At the PBE level, hexagonal BaNaSb (P63/mmc) shows a theoretical bandgap of 0.32 eV.
At the PBEsol level, BaPt2Cd2 (I4/mmm) shows a theoretical bandgap of 0.00 eV.
At the r2SCAN level, tetragonal Ga2IrLi (P4/mmm) shows a theoretical bandgap of 0.00 eV. In experiments on Ga2IrLi (Fm-3m), the band gap is 0 eV (a metal, no gap).
According to r²SCAN+rVV10, Tl2InBr2Cl (P-3m1) has a theoretical bandgap of 1.73 eV.
At the HSE06 level, cubic LiZnN (lithium zinc nitride) (F-43m) shows a theoretical bandgap of 1.89 eV. When LiZnN (F-43m) is measured, the band gap is 1.91 eV (at an unstated temperature).
According to r2SCAN, Hf3Pd4Bi4 (I-42m) has a theoretical bandgap of 0.29 eV.
According to r2SCAN, rhombohedral TiZrCa2O6 (R3) has a theoretical bandgap of 3.79 eV.
At the HSE06 level, trigonal V2Tl2Cs2O7 (P-3m1) shows a theoretical bandgap of 3.46 eV.